First-principles data

With HSE06 hybrid DFT, we obtain for delafossite AgInO2 (space group R-3m) (+1.2% uniaxial strain along [1-100]) a lattice constant a of 3.322 Å, a lattice parameter c of 18.85 Å, a density of 7.098 g/cm3, a mean distance to the closest neighbouring atom of 2.107 Å, a smallest first-neighbour distance of indium of 2.179 Å and a first-shell In bond distance (max.) of 2.195 Å. Experiment gives unstrained AgInO2 (3-layer polytype, R-3m) a = 3.276, c = 18.875 Å (powder X-ray diffraction).

Calculations on Ti3Zn2Al (space group P4/mmm) with r²SCAN+SOC yield a formation enthalpy of -0.30 eV atom⁻¹.

With r²SCAN+D3(BJ)-ATM, we obtain for orthorhombic NbTlO₄ (space group Pnc2, orthorhombic) a V/N of 12.8 Å3/atom.

Calculations on Mg2Si2PSb3 (space group C2) with DFT (PBEsol) yield a bulk modulus B of 52 GPa.